beta-CdTeO3 was studied in HSE06+D3, where its calculated band gap equals 3.8 eV. Experimentally, CdTeO3 (phase not stated) has a band gap of 3.9 eV (direct).
Within HSE06, CsGdZnTe3 (Cmcm) (on the r2SCAN+rVV10 structure) is found to have a calculated band gap of 2.1 eV. As measured, it has a band gap of 2.12 eV (orthorhombic, approximate).
Within HSE06, tetragonal ThOTe (P4/nmm) (geometry: r2SCAN) (remark: it relaxed far from the starting structure) is found to have a calculated band gap of 1.4 eV. Measurements on ThOTe (P4/nmm) find an optical gap of 1.45 eV (at an unstated temperature, by optical absorption, on a single crystal).
ilmenite NiTiO3 (R-3) was studied in PBE, where its calculated band gap equals 1.2 eV.
Within HLE17, monoclinic Cs2ZnGe3S8 (P21/c) (after r2SCAN+rVV10 structural relaxation) (remark: it relaxed far from the starting structure) is found to have a calculated band gap of 2.6 eV. In the lab, Cs2ZnGe3S8 (phase not stated) shows a band gap of 3.32 eV.
Within r2SCANh, tetragonal Ba4Ga4SnSe12 (P-421c) is found to have a calculated band gap of 2.5 eV. Experiment gives it a band gap of 2.16 eV (tetragonal).
Within r2SCANh, KEuPSe4 (P21/m) is found to have a calculated band gap of 1.1 eV. In the lab, it shows a band gap of 1.88 eV.
Within QSGW, baddeleyite-type HfO2 (geometry: r2SCAN) is found to have a calculated band gap of 7.4 eV. Experiment gives HfO2 (P21/c) a band gap of 5.8 eV (monoclinic).
cubic BaSrTi2O6 (Fm-3m) was studied in r2SCAN+D4, where its calculated band gap equals 2.2 eV. When Ba0.5Sr0.5TiO3 (alloy, Pm-3m) is measured, the optical gap is 3.2 eV (film, spin-coated at 8000 rpm on Si(100), annealed 850 C, reflectance Tauc plot).
tetragonal CsAg5Te3 (P42/mnm) (after r2SCAN+rVV10 structural relaxation) was studied in r2SCAN0, where its calculated band gap equals 1.3 eV.
wurtzite MgTe (P63mc) (on the r2SCAN+rVV10 structure) was studied in G0W0 from r2SCAN, where its calculated band gap equals 4.1 eV. Measurements on it find a band gap of 3.49 eV (β, wurtzite, direct).
monoclinic WCl4 (C2/m) was studied in r2SCAN+U+rVV10, corrected for spin-orbit coupling, where its calculated band gap equals 1.2 eV.